Simulation summary

rock-salt zinc oxide, +1% isotropic strain within the (001) plane by PBEsol → strain energy 1.217 meV atom⁻¹, avg. in-plane stress (+ = tension) 2.106 GPa
TiNb2N3 in P-3m1, on the lattice of ZrNb2N3 by PW91 → calculated energy gap 0.00 eV
orthorhombic ordered Zr0.25Ti0.75O2 in C222, +3% isotropic strain within the (010) plane by LDA+U → strain energy 21.49 meV atom⁻¹, avg. in-plane stress (+ = tension) 9.528 GPa
monoclinic Ge2SiN4 in Cc, -2.4% isotropic strain within the (001) plane by PET-OMAD-S+D3(BJ) (machine-learned potential) → atomic volume 10.2 Å³/atom
tetragonal TiNbCN in P4/mmm by MACE-MPA-0 (machine-learned potential) → C44 138.4 GPa, Poisson's ratio (Hill) 0.268, polycrystalline P-wave velocity 8.906 km s⁻¹, polycrystalline transverse sound velocity 5.017 km s⁻¹, Debye temperature from elastic wave velocities 760.1 K [experiment: TiNbCN (alloy, Fm-3m): Poisson's ratio 0.22 (sound velocity)]
trigonal W3MoSe6Te2 in P3m1 by PBE+D3(BJ) → atomic volume 20.9 Å³/atom
trigonal ZrPtS2Se2 in P3m1, shear strain of +0.75% between the [0001] and [1-100] directions by HSE06 → calculated energy gap 0.52 eV
CaIn2ZrO6 in R32, on the lattice of PbIn2ZrO6 by r²SCAN → average electron effective mass 0.47 m_0
CrB-type CuZr, -3% isotropic strain within the (100) plane by optB86b-vdW → calculated energy gap 0.00 eV
tetragonal LaTiO2S in P4/mmm by PW91+U → density of states N(E) averaged over approximately EF ± 0.2 eV 0.383 states/eV per atom
orthorhombic NiAuSn8 intermetallic in C222, +1% isotropic strain within the (001) plane by LDA → lattice parameter a 6.400 Å, unit-cell parameter b 11.45 Å, unit-cell edge length c 6.324 Å, density ρ 8.636 g/cc, mean nearest-neighbour distance 2.695 Å, shortest center-to-vertex distance in the Ni coordination polyhedron 2.678 Å
MnO in R-3m, +2% uniaxial strain along [11-20], other dimensions held by SCAN → average electron effective mass 0.33 m_0
cubic strontium zirconium titanium oxide Sr2ZrTiO6 in Fm-3m by PBE → density ρ 5.124 g/cc, mean nearest-neighbour distance 2.161 Å, lattice parameter a 8.102 Å, minimum nearest-neighbour distance for Ti 1.972 Å
trigonal scandium yttrium nitride Sc2YN3 in P-3m1 by PBE → E_form -1.81 eV/atom
rhodium by PBEsol → atomic volume 13.5 Å³/atom [experiment: volume 13.75 Å³/atom (diffraction)]
monoclinic ordered ZnS0.6Se0.4 in Cm, +3% strain applied along the [001] axis by r²SCAN → average electron effective mass 0.16 m_0